Sn2OF5 (C2/m): theory against experiment

Volume
- calculated, DFT (LDA): 13.65 Å³/atom
- calculated, DFT-HSE06: 14.64 Å³/atom
- calculated, DFT-r2SCAN: 14.31 Å³/atom
- calculated, r2SCAN+rVV10: 14.02 Å³/atom
- calculated, DFT-PBE: 15.12 Å³/atom
- calculated, DFT-PBEsol: 14 Å³/atom
- calculated, SevenNet-l3i5 (machine-learned potential): 15.07 Å³/atom
- calculated, SevenNet-0 (machine-learned potential): 15.01 Å³/atom
- expt.: 14.19 Å³/atom (293 K, diffraction)